Simulation summary

## LaNi2Sn2 (space group I4/mmm)
DFT (r2SCAN) results
volume: 20.8 Å³ per atom

## PbZnSSe (space group P4/mmm)
DFT (r2SCAN) results
volume: 23.4 Å³ per atom

## AgInGa2 (space group C2/m)
DFT-PBE results
volume: 20.6 Å³ per atom

## ordered In1.5Ga0.5Se3 (space group R3)
vdW-DF-cx results
volume: 25.3 Å³ per atom

## WCoGe (space group P-62m), spins alternating (0001) planes
DFT-PBE results
volume: 13.6 Å³ per atom

## WV3SeTe7 (space group Pm), +1% biaxial strain in the (001) plane
r2SCAN+rVV10 results
volume: 24.5 Å³ per atom

## CaIn2 (space group P63/mmc), +2.4% biaxial strain in the (0001) plane
DFT (LDA) results
volume: 26.0 Å³ per atom

## Co3CuTe4 (space group P2/m)
DFT-PBE results
volume: 18.5 Å³ per atom

## YSc2In2N5 (space group R-3m), -1.5% biaxial strain in the (0001) plane
DFT-PBE results
volume: 12.5 Å³ per atom

## TmFe6Ga6 (space group Immm)
DFT-PBE results
volume: 14.1 Å³ per atom

## Ta2NbN3 (space group P-6m2)
MACE-MPA-0 (machine-learned potential) results
volume: 10.9 Å³ per atom

## Ho2CoIn8 (space group P4/mmm)
DFT-PBE results
volume: 23.4 Å³ per atom

## Pd2InSb (space group P21), at 4 GPa
DFT-PBE results
volume: 18.6 Å³ per atom

## BaMnAsCl (space group Cm), +3.6% biaxial strain in the (001) plane
vdW-DF-C09 results
volume: 28.7 Å³ per atom

## Al3B5Sb8 (space group Imm2)
rev-vdW-DF2 results
volume: 24.6 Å³ per atom

## VNbO4 (space group Pmmm), spins alternating (001) planes
DFT-PBE results
volume: 11.2 Å³ per atom

## HgSO4 (space group Pmn21)
SevenNet-l3i5 (machine-learned potential) results
volume: 13.7 Å³ per atom
experiment: volume = 12.65 Å³/atom (diffraction)

## CoRuV4 (space group P4/mmm)
DFT-PBEsol results
volume: 14.7 Å³ per atom

## WGeC2 (space group P3m1)
DFT-PBEsol results
volume: 12.3 Å³ per atom

## K3AgCr2O8 (space group P-3m1)
MACE-MPA-0 (machine-learned potential) results
volume: 17.1 Å³ per atom

## GaP (space group R-3m), -1% biaxial strain in the (11-20) plane
GFN1-xTB (tight binding) results
volume: 23.3 Å³ per atom
experiment: unstrained GaP (F-43m): volume = 20.24 Å³/atom (diffraction)

## ZrTiGe2 (space group Pmmn)
DFT-PBEsol results
volume: 17.2 Å³ per atom

## Ge3Ga2Te6 (space group R3m), -2% biaxial strain in the (0001) plane
rev-vdW-DF2 results
volume: 26.9 Å³ per atom

## LaCuOSe (space group P4/nmm), -2% biaxial strain in the (110) plane
DFT-PBE results
volume: 17.9 Å³ per atom
experiment: unstrained LaCuOSe (P4/nmm): volume = 18.19 Å³/atom (diffraction)